When Ti$_2$CS$_2$ (No. 139) (at p = 2 GPa) is calculated with GGA-PBE (remark: doubtful), the electronic density of states near the Fermi level (within about 0.2 eV) is 0.266 states/eV per atom. When Ga$_4$NAs$_3$ (No. 65) (at p = 12 GPa) is calculated with GGA-PBE, the electronic density of states near the Fermi level (within about 0.2 eV) is 0.337 states/eV per atom. We ran optB86b-vdW on Hf2ZrC3 (I4/mmm) (on the lattice of Hf2TiC3) and found that its electronic density of states near the Fermi level (within about 0.2 eV) is 0.133 states/eV per atom. When rock-salt TiN (Fm-3m) is calculated with PBE+D2, the electronic density of states near the Fermi level (within about 0.2 eV) is 0.420 states/eV per atom and the avg. Fermi velocity v$_F$ is 7.088 10⁵ m/s. When MoAlGe (P3212) (+2.4% biaxial strain in the (0001) plane) is calculated with LDA, the electronic density of states near the Fermi level (within about 0.2 eV) is 0.584 states/eV per atom. When B20 MnSi (P213) (+0.8% uniaxial strain along [111]) is calculated with r²SCAN (remark: doubtful: the run may have ended in a false, metastable or unconverged electronic or spin state), the electronic density of states near the Fermi level (within about 0.2 eV) is 0.494 states/eV per atom, the spin polarisation in the vicinity of the Fermi level is 5.79 % and the highest spin magnetic moment among all atomic sites is 2.117 μ_B. Measurements on unstrained MnSi (B20, P213) find an ordered moment of 0.4 μB (for Mn, approximate, low-temperature helical phase). When PtCoSi2 (Pmc21) (-2.4% uniaxial strain along [100]) is calculated with r²SCAN, the electronic density of states near the Fermi level (within about 0.2 eV) is 0.247 states/eV per atom. We ran GGA-PBEsol on RuCo (No. 156) (biaxially strained by +2% in the (0001) plane) and found that its electronic density of states near the Fermi level (within about 0.2 eV) is 1.093 states/eV per atom, its spin polarisation in the vicinity of the Fermi level is -3.35 %, its highest spin magnetic moment among all atomic sites is 1.444 μ_B, its E(ε) − E(0) is 16.31 meV/atom and its average in-plane stress (σ$_{xx}$ + σ$_{yy}$)/2 (tensile > 0) is 10.47 GPa. When cobalt (No. 229) is calculated with r²SCAN, the electronic density of states near the Fermi level (within about 0.2 eV) is 0.941 states/eV per atom, the avg. Fermi velocity v$_F$ is 4.998 10⁵ m/s, the spin polarisation in the vicinity of the Fermi level is -71.56 % and the highest spin magnetic moment among all atomic sites is 2.032 μ_B. In the lab, Co (Im-3m) shows an ordered moment of 1.7 μB (film, for Co). When Cs2LiGaI6 (P4/mmm) is calculated with GGA-PBEsol, the electronic density of states near the Fermi level (within about 0.2 eV) is 0.256 states/eV per atom. When GeTeSe$_4$ (No. 65) (at p = 6 GPa) is calculated with GGA-PBEsol (remark: doubtful: the cells may differ in a second way, such as a distortion that only some of them made, so their differences needn't come from the stated change), the electronic density of states near the Fermi level (within about 0.2 eV) is 0.430 states/eV per atom. We ran rSCAN on ZrTaSi$_2$ (No. 59) and found that its electronic density of states near the Fermi level (within about 0.2 eV) is 0.381 states/eV per atom. When Mg$_2$MoN$_2$Br (No. 187) is calculated with GGA-PBEsol (remark: doubtful), the electronic density of states near the Fermi level (within about 0.2 eV) is 0.370 states/eV per atom. We ran revPBE on ScZn$_3$C$_2$ (No. 191) (in the unit cell of LaZn$_3$C$_2$) (remark: doubtful) and found that its electronic density of states near the Fermi level (within about 0.2 eV) is 0.436 states/eV per atom. We ran r²SCAN on HfMoCN (P3m1) and found that its electronic density of states near the Fermi level (within about 0.2 eV) is 0.338 states/eV per atom and its avg. Fermi velocity v$_F$ is 3.707 10⁵ m/s. We ran GGA-PBE on Ni (Im-3m) and found that its electronic density of states near the Fermi level (within about 0.2 eV) is 1.647 states/eV per atom, its avg. Fermi velocity v$_F$ is 2.657 10⁵ m/s, its spin polarisation in the vicinity of the Fermi level is -67.37 % and its highest spin magnetic moment among all atomic sites is 0.582 μ_B. As measured, Ni (Fm-3m) has an ordered moment of 0.6 μB (for Ni, reduced to saturation at 0 K). We ran r²SCAN on MnFeGe4 (I422) and found that its electronic density of states near the Fermi level (within about 0.2 eV) is 0.386 states/eV per atom, its spin polarisation in the vicinity of the Fermi level is -16.49 % and its highest spin magnetic moment among all atomic sites is 2.293 μ_B. When Ba2RuNbO6 (P4/mmm) (+3% uniaxial strain along [110], other dimensions held) is calculated with r²SCAN, the electronic density of states near the Fermi level (within about 0.2 eV) is 0.215 states/eV per atom, the spin polarisation in the vicinity of the Fermi level is -72.13 %, the highest spin magnetic moment among all atomic sites is 0.889 μ_B, the E(ε) − E(0) is 10.49 meV/atom and the uniaxial stress σ (positive in tension) is 8.647 GPa. We ran GGA-PBE on CsCl-type LiPd (Pm-3m) and found that its electronic density of states near the Fermi level (within about 0.2 eV) is 0.361 states/eV per atom and its avg. Fermi velocity v$_F$ is 7.157 10⁵ m/s. We ran optB88-vdW on Pd$_2$Au (No. 63) (at p = 2 GPa) and found that its electronic density of states near the Fermi level (within about 0.2 eV) is 1.228 states/eV per atom. We ran MS2 on ZrSi (Cmmm) and found that its electronic density of states near the Fermi level (within about 0.2 eV) is 0.427 states/eV per atom and its avg. Fermi velocity v$_F$ is 4.608 10⁵ m/s. We ran GGA-PBEsol on copper scandium oxide (No. 123) and found that its electronic density of states near the Fermi level (within about 0.2 eV) is 0.300 states/eV per atom and its avg. Fermi velocity v$_F$ is 5.193 10⁵ m/s. When Ag$_2$AuSn (No. 156) (in the unit cell of Ag$_2$CuSn) is calculated with SCAN (remark: doubtful), the electronic density of states near the Fermi level (within about 0.2 eV) is 0.287 states/eV per atom. When a nanosheet of tantalum dioxide is calculated with revPBE, the electronic density of states near the Fermi level (within about 0.2 eV) is 0.890 states/eV per atom. We ran GGA-PBE on tetragonal CuMnAs (biaxially strained by -1.5% in the (001) plane) and found that its electronic density of states near the Fermi level (within about 0.2 eV) is 0.309 states/eV per atom, its highest spin magnetic moment among all atomic sites is 3.307 μ_B, its E(ε) − E(0) is 2.948 meV/atom and its average in-plane stress (σ$_{xx}$ + σ$_{yy}$)/2 (tensile > 0) is -1.992 GPa. As measured, CuMnAs (tetragonal Cu2Sb type, P4/nmm) has an ordered moment of 3.6 μB (film, for Mn, 300 K, neutron diffraction). We ran rev-vdW-DF2 on Ni2AsCl (P4mm) (on the lattice of Cu2AsCl) and found that its electronic density of states near the Fermi level (within about 0.2 eV) is 0.979 states/eV per atom and its avg. Fermi velocity v$_F$ is 1.897 10⁵ m/s. We ran r²SCAN on FeB-type titanium monosilicide (+0.5% strain applied along the [010] axis) and found that its electronic density of states near the Fermi level (within about 0.2 eV) is 0.274 states/eV per atom, its E(ε) − E(0) is 0.232 meV/atom and its uniaxial stress σ (positive in tension) is 1.144 GPa. We ran GGA-PBEsol on L11 CoPt and found that its electronic density of states near the Fermi level (within about 0.2 eV) is 1.002 states/eV per atom, its avg. Fermi velocity v$_F$ is 4.116 10⁵ m/s, its spin polarisation in the vicinity of the Fermi level is -64.30 % and its highest spin magnetic moment among all atomic sites is 1.929 μ_B. Experiment gives CoPt (CuAuI type, P4/mmm) an ordered moment of 1.6 μB (for Co, atomically ordered). When CSi$_3$ (No. 156) is calculated with GGA-PBE, the electronic density of states near the Fermi level (within about 0.2 eV) is 0.245 states/eV per atom and the avg. Fermi velocity v$_F$ is 5.575 10⁵ m/s. When a sheet of VSnS4 (-1% biaxial strain in its plane) is calculated with r²SCAN, the electronic density of states near the Fermi level (within about 0.2 eV) is 0.361 states/eV per atom, the spin polarisation in the vicinity of the Fermi level is 80.86 % and the highest spin magnetic moment among all atomic sites is 1.027 μ_B. We ran GGA-PBEsol on PdPtGe$_2$ (No. 31) (in the unit cell of PdNiGe$_2$) and found that its electronic density of states near the Fermi level (within about 0.2 eV) is 0.257 states/eV per atom. When Al (Fm-3m) is calculated with revPBE, the electronic density of states near the Fermi level (within about 0.2 eV) is 0.416 states/eV per atom, the avg. Fermi velocity v$_F$ is 14.31 10⁵ m/s, the Hill-averaged shear modulus G$_H$ is 27.20 GPa, the Hill-averaged Young's modulus is 72.98 GPa, the C11 is 107.9 GPa and the C12 is 61.24 GPa. In the lab, it shows a shear modulus of 26 GPa (fcc), a Young's modulus of 70.3 GPa (99% purity), a C11 of 105.6 GPa (single crystal, 298 K) and a C12 of 60.7 GPa (fcc, 298 K).